First-principles data

At the PET-OMat-S (machine-learned potential) level, ordered Al0.5In0.5N [P-4m2] shows a volume per atom of 13.1 Å3/atom. According to PBE, wurtzite CuCl [P63mc] has a volume per atom of 20.0 Å3/atom. In experiments on it, the volume is 21.25 Å³/atom (diffraction). At the PBEsol level, Rh3Te4 [C2/m] shows a volume per atom of 21.4 Å3/atom. At the LDA level, ordered CdSi0.5Ge0.5As2 [I-4] shows a volume per atom of 23.8 Å3/atom.